DFT results

Q: What does GGA-PBE give for the (1 0 0) face of hafnium zirconium nitride HfZr2N3 in P21/m (thickness t = 16.8 Å)?
A: The E_surf is 2.5 J/m2.

Task: estimate the optB86b-vdW result for the (0 0 1) face of W-Mo compound WMo2 in Fmmm (thickness t = 13.3 Å).
Answer: D(E) averaged from about 0.2 eV below to about 0.2 eV above EF 0.775 states/eV per atom

Q: What does GGA-PBE give for the (1 1 0) face of zinc-blende InN (thickness t = 3.5 Å)?
A: The ionization potential (IP) is 5.4 eV.

Q: What does GGA-PBEsol give for a freestanding sheet of PdPt2SeS5?
A: The mean nearest-neighbor separation is 2.384 Å, the height difference Δz between the highest and lowest atoms is 2.574 Å, the a-axis lattice constant is 6.146 Å, the lattice parameter b is 10.65 Å, the Pt–neighbour distance averaged over the 6 closest atoms is 2.394 Å and the Pd–neighbour distance averaged over the 6 closest atoms is 2.392 Å.

Task: estimate the PET-MAD-S 1.6 (machine-learned potential) result for Sn2GeSi21 in Cmm2.
Answer: bulk modulus B0 75 GPa

Task: estimate the LDA+U result for cubic perovskite KMnF3 in Pm-3m (remark: not the ground state).
Answer: maximum site-projected spin moment 4.695 Bohr magnetons
Experiment gives it an ordered moment of 5.1 μB (perovskite, for Mn, neutron diffraction).

Q: What does vdW-DF-C09 give for a P dopant on a Se site (site 3 of 6) in HfSn3S2Se6 in P3m1 (1 of 18 replaced) (remark: doubtful: it includes the strain energy of another functional's geometry)?
A: The energy of substitution is 1.9 eV.

Task: estimate the GGA-PBEsol result for the (100) surface of rutile VO2 in P42/mnm (9.1 Å film).
Answer: E_surf 0.7 J/m2

Task: estimate the GGA-PBE result for the (0 1 0) face of lautite (CuAsS) (thickness t = 7.7 Å).
Answer: E_vac − EF 5.0 eV

Q: What does HSEsol give for a freestanding sheet of lead selenide PbSe in Cmcm (4L)?
A: The ionization potential (IP) is 4.9 eV.

Q: What does r2SCANh give for the strontium titanium oxide SrTiO3 in Amm2?
A: The theoretical width of the largest electronic gap close to EF is 3.230 eV and the theoretical E_gap (HOMO-LUMO) is 3.230 eV.
Experimentally, SrTiO3 (Pm-3m) has a band gap of 3.2 eV (powder, photoelectrochemical photocurrent spectrum).

Q: What does GGA-PBEsol give for the (11-20) face of ordered AgBr0.5I0.5 in R3m (thickness t = 8.9 Å)?
A: The E_surf is 0.1 J/m2.

Q: What does HSEsol give for In substituting for Pb in Pb2ZrTiO6 in Pmm2 (1 in 6) (remark: doubtful)?
A: The theoretical width of the largest electronic gap close to EF is 1.167 eV.

Task: estimate the PET-OMat-S (machine-learned potential) result for the (11-20) surface of Hf2CN in R-3m (6.4 Å film).
Answer: E_surf 2.9 J/m2

Q: What does GGA-PBEsol give for ordered InP0.4As0.6 in R3m?
A: The a-axis lattice constant is 4.244 Å, the cell parameter along the c axis is 51.98 Å, the crystallographic density Dx is 5.288 g/cc, the mean nearest-neighbor separation is 2.585 Å and the minimum nearest-neighbour distance is 2.547 Å.

Q: What does r2SCAN+D3(BJ) give for Bi2Sb2Se3Te3 in Pm (remark: doubtful: the gap is so narrow that the bands may be inverted)?
A: The hole effective mass (harmonic mean over directions) is 0.116 m_0.